Computed values

According to r2SCAN meta-GGA, KCo3O6 [Cmcm] has a formation energy of -1.4 eV/atom. At the r²SCAN+rVV10 level, Al2SiSe [P-4m2, No. 115] shows a volume of 23 Å³/atom. At the HSE06 hybrid DFT level, CuAu-ordered In0.5Al0.5As [P-4m2, No. 115] shows a computed band gap of 1.5 eV. At the GGA-PBEsol level, La2Ni2Si [Cmcm, No. 63] shows a bulk modulus of 67 GPa. At the GGA-PBEsol level, a (20-1)-oriented surface of CeCoGa [C2/m, No. 12] (without spin polarization) shows a work function of 2.5 eV. According to r2SCAN meta-GGA, YNi2Zn3 [P6/mmm, No. 191] has a bulk modulus of 116 GPa. According to r2SCAN meta-GGA, In2Zr6N3S6 [R-3, No. 148] has a density of 4.92 g/cm³, an energy above competing phases of 107 meV/atom, a cohesive energy of 5.76 eV/atom and a states at Fermi level of 0.22 per eV per atom. According to GGA-PBEsol, the (10-10) surface of Pr3Si2 [R-3] has a work function of 3.1 eV. At the r2SCAN meta-GGA level, HgIn2Ge2Si3As4 [Cc, No. 9] shows a computed band gap of 0.5 eV. According to r2SCAN meta-GGA, CsAlO(TeO3) [Pna21] has a net magnetic moment of 0.0 μB/atom. According to r2SCAN meta-GGA, the (010) surface of SrTi2N3 [Immm] has an adsorption energy of whole NH3 in r2SCAN of -0.67 eV. When InGaO3 (β-Ga2O3 type, C2/m) is measured, the band gap is 3.3 eV (approximate). According to HSE06 hybrid DFT, InGaO3 [R-3] has a computed least direct gap of 3.58 eV and a computed band gap with spin-orbit coupling of 3.42 eV. At the r2SCAN meta-GGA level, IrSiTe [C2/c] shows an electronic permittivity by r2SCAN of 17.00. At the HSE06 hybrid DFT level, RbTa3O7(O2) [C2/m, No. 12] shows a computed least direct gap of 4.04 eV, a computed band gap with spin-orbit coupling of 4.02 eV, a density of 6.65 g/cm³ and an energy above competing phases of 89 meV/atom. At the r²SCAN+rVV10 level, CsMgTeBr [P-42m] shows a shear modulus of 9 GPa and a Young's modulus of 23 GPa. At the r2SCAN meta-GGA level, In3Hf6N4 [P-6m2] shows a formation energy of -1.2 eV/atom. According to r2SCAN meta-GGA, Ba10La2Cu3O6N6 [C2/m, No. 12] has a volume of 21 Å³/atom. At the r²SCAN+rVV10 level, lead disulfide [P-3m1, No. 164] shows a shear modulus of 15 GPa and a Young's modulus of 39 GPa. According to r2SCAN meta-GGA, BaGdB3C3F [Cmce, No. 64] has a mean surface energy of the equilibrium shape of 0.79 J/m², a share of the equilibrium shape on its main form of face of 60 %, a flatness of the equilibrium shape of 3.46, an elongation of the equilibrium shape of 1.01, a sphericity of the equilibrium shape of 0.72 and a formation energy of a 5 nm particle of -0.983 eV per atom. At the r2SCAN meta-GGA level, ordered CdIn0.5Ga0.5GeN3 [P1, No. 1] shows a formation energy of -0.2 eV/atom. According to r²SCAN+rVV10, Y4PI5 [C2/m] has an elongation of the equilibrium shape of 2.17, a flatness of the equilibrium shape of 1.32, a share of the equilibrium shape on its main form of face of 46 %, a mean surface energy of the equilibrium shape of 0.33 J/m², a formation energy of a 5 nm particle of -1.451 eV per atom and a sphericity of the equilibrium shape of 0.77. According to r2SCAN meta-GGA, a neutral aluminum monovacancy in TaNi13Pd2Al4 [C2/m, No. 12] (Al-rich limit) has a formation energy of 3.4 eV. Experimentally, TiNbCN (alloy, Fm-3m) has a Young's modulus of 460 GPa (sound velocity). According to r2SCAN meta-GGA, TiNbCN [P4/mmm] has a shear modulus of 205 GPa and a Young's modulus of 502 GPa. According to DD-r²SCANH with spin-orbit coupling, BiGaSe3 [Ama2, No. 40] has an excess of the least direct gap over the band gap by DD-r2SCANH of 0.09 eV. At the r2SCAN meta-GGA level, a (130)-oriented surface of Ti4O5 [I4/m, No. 87] shows a surface energy of 1.1 J/m2. At the r2SCAN meta-GGA level, Sc2TiN3 [P4/nmm, No. 129] shows a computed band gap of 0.0 eV. At the HSE06 hybrid DFT level, LiLaMo6Se6S2 [P1, No. 1] shows a computed least direct gap of 1.65 eV. At the r2SCAN meta-GGA level, a (001)-oriented surface of Sr5NiPd2Zn2 [Pnma, No. 62] (without spin polarization) shows a surface energy of 0.7 J/m2. According to HSE06 hybrid DFT, HgAl2SiSe4S2 [P-4, No. 81] has a computed least direct gap of 2.47 eV and a computed band gap with spin-orbit coupling of 2.20 eV. According to a learned potential, on slabs that it relaxed and DFT didn't, Na2La2Ti2GeO10 [I4/mmm] (face: (0 0 1)) has a mean surface energy of the equilibrium shape, from slabs that a learned potential relaxed and DFT didn't of 0.87 J/m², a share of the equilibrium shape on its main form of face, from slabs that a learned potential relaxed and DFT didn't of 56 %, a flatness of the equilibrium shape, from slabs that a learned potential relaxed and DFT didn't of 2.28, an elongation of the equilibrium shape, from slabs that a learned potential relaxed and DFT didn't of 1, a sphericity of the equilibrium shape, from slabs that a learned potential relaxed and DFT didn't of 0.78 and a share of the equilibrium shape on {001}, from slabs that a learned potential relaxed and DFT didn't of 56 %. According to r2SCAN meta-GGA, GaMo3Se3 [P-3, No. 147] has a formation energy of -0.4 eV/atom. According to r2SCAN meta-GGA, a (10-12)-oriented surface of Mn2Ni3Ga [P6_3/mmc, No. 194] has a surface energy of 1.9 J/m2.